yttrium indium sulfide (Y2In2S) in R-3m | r2SCAN | theoretical band gap: 0.00 eV
zircon-type ScAsO4 in I41/amd | DD-RSH-CAM with spin-orbit coupling | theoretical band gap: 7.68 eV
Ca2ZrTiSi2O10 in P-1 | HSE06 | theoretical band gap: 5.02 eV
Bi(TeO3)I in P21/c | G0W0 with spin-orbit coupling | theoretical band gap: 3.52 eV
Ca3(BO3)2 (tricalcium diborate) in R-3c | r²SCAN0 | theoretical band gap: 7.93 eV
rock-salt cadmium sulphide | HSE06 | theoretical band gap: 1.23 eV; vs measured: CdS (phase not stated): band gap = 2.42 eV (direct, bulk)
corundum-type indium(III) oxide in R-3c | r²SCANh | theoretical band gap: 2.68 eV; vs measured: optical gap = 3.08 eV (rhombohedral (corundum-type), from the matched diffraction card and hexagonal indexing, powder, UV-visible absorption)
gallium aluminum nitride (Ga3AlN4) in Pm | HSE06 | theoretical band gap: 3.73 eV; vs measured: Al0.25Ga0.75N (alloy): optical gap = 4.2 eV (film, nanostructure, 10 K, approximate absorption edge, waveguide layer in GaN quantum dot heterostructure, photoluminescence excitation)
inverse spinel zinc orthostannate in P4_122 | HSE06 | theoretical band gap: 3.30 eV
magnesium mercury selenide (Mg4HgSe5) in R3m | HSE06 | theoretical band gap: 1.69 eV
RuRh2 intermetallic in I4/mmm | r2SCAN | theoretical band gap: 0.00 eV
silver cadmium gallium telluride (AgCdGaTe3) in Cm | HSE06 | theoretical band gap: 0.75 eV